Computed values

[mTASK] rhombohedral erbium oxide fluoride: largest spin moment on one atom = 2.845 μB
[LAK] La2Mn2O3Se2 (#139): largest spin moment on one atom = 4.380 μB; vs lab value: ordered moment = 4.223 μB (for Mn, 12 K, time-of-flight neutron powder diffraction)
[HSE06+D3(BJ)] ZrVI6 (#162) (remark: not the ground state): largest spin moment on one atom = 2.570 μB
[rev-vdW-DF2] BaSrLaRuO6 (#146), +3% uniaxial strain along [11-20] (remark: not the ground state): largest spin moment on one atom = 1.946 μB
[HSE06+D3(BJ)] PtNO2F6 (#65), at 4.5 GPa: largest spin moment on one atom = 0.489 μB
[HSEsol] RbRhF6 (#166): largest spin moment on one atom = 1.177 μB
[GGA-PBEsol] Ag2FeSnS4 (#42): largest spin moment on one atom = 2.995 μB
[GGA-PBEsol] EuCuSF (#129): largest spin moment on one atom = 6.712 μB
[M06-SX] MoIn2SbO8 (#65) (remark: not the ground state): largest spin moment on one atom = 0.905 μB
[mBJ] RbCrF6 (R-3), -1.2% biaxial strain in the (0001) plane: largest spin moment on one atom = 0.819 μB
[PBEsol+SOC] CuSiO3 (copper(II) metasilicate) (#51), +3% uniaxial strain along [010], other dimensions held (remark: not the ground state): largest spin moment on one atom = 0.634 μB, largest orbital moment on one atom, in size = 0.066 μB
[DFT-LDA] Ag2CrInO4 (#12) (remark: not the ground state): largest spin moment on one atom = 2.707 μB
[PBEsol+SOC] La2Mn2O3Te2 (I4/mmm): largest spin moment on one atom = 4.099 μB, largest orbital moment on one atom, in size = 0.029 μB
[r2SCAN+SOC] Sr8CoIrAu2 (#139) (remark: doubtful): largest spin moment on one atom = 1.456 μB
[B3LYP] NiCN2 (nickel cyanamide) (#187): largest spin moment on one atom = 1.536 μB
[HISS] TiMnTe4 (#164): largest spin moment on one atom = 4.125 μB
[r²SCAN] CrAuSe4 (#10): largest spin moment on one atom = 2.991 μB
[HSE] VH4O2Cl2 (C2/m) (remark: not the ground state): largest spin moment on one atom = 2.431 μB
[PBEsol+SOC] Gd3RbK2S6 (#12): largest spin moment on one atom = 6.735 μB, largest orbital moment on one atom, in size = 0.028 μB
[HSE] InNiF6 (#148), +3% uniaxial strain along [0001] (remark: doubtful: the run may have ended in a false, metastable or unconverged electronic or spin state): largest spin moment on one atom = 0.916 μB
[vdW-DF-C09] Ag2FeVS4 (#38), on the lattice of Ag2FeSnS4: largest spin moment on one atom = 3.167 μB
[r2SCAN+SOC] Pt7Ni (#225): largest spin moment on one atom = 1.051 μB, largest orbital moment on one atom, in size = 0.063 μB
[MS-B86bl] Ba2LaRuO6 (#2), at 8 GPa (remark: not the ground state): largest spin moment on one atom = 2.020 μB; vs lab value: Ba2LaRuO6 (P-1) at ambient pressure: ordered moment = 1.96 μB (powder, for Ru, neutron diffraction)
[HISS] Sc2TiSe4 (#65), on the lattice of Sc2HfSe4: largest spin moment on one atom = 1.210 μB
[HSE] Sr2CuPdCl8 (#69) (remark: not the ground state; doubtful: two programs disagree under PBEsol): largest spin moment on one atom = 0.654 μB
[r²SCAN] SrFeOsO6 (P312): largest spin moment on one atom = 1.696 μB, energy of mixing from SrOs2O6 and SrFe2O6 in the P-31m structure = -42.46 meV/atom
[HSE] Ag2RuBr6 (#148): largest spin moment on one atom = 1.563 μB
[GGA-PBEsol] Mn4S3Te (#8), on the lattice of Cd4S3Te: largest spin moment on one atom = 4.530 μB
[r²SCAN] Na3MnH6 (#148), -3.6% biaxial strain in the (11-20) plane: largest spin moment on one atom = 1.661 μB, energy relative to the unstrained cell = 6.822 meV/atom, mean in-plane stress, positive in tension = -3.008 GPa
[HSE] Ni2SiO4 (Fd-3m), +3% biaxial strain in the (111) plane: largest spin moment on one atom = 1.749 μB, energy relative to the unstrained cell = 19.73 meV/atom, mean in-plane stress, positive in tension = 10.98 GPa; vs lab value: unstrained Ni2SiO4 (Pnma): ordered moment = 2.03 μB (for Ni, 2 K, neutron powder diffraction)
[r²SCAN] Ba2MnTeO6 (#225) (remark: not the ground state): largest spin moment on one atom = 4.356 μB; vs lab value: ordered moment = 4.34 μB (for Mn, 2.1 K, neutron powder diffraction)
[vdW-DF] Ca2ZrMnO6 (#225), on the lattice of Sr2ZrMnO6: largest spin moment on one atom = 2.664 μB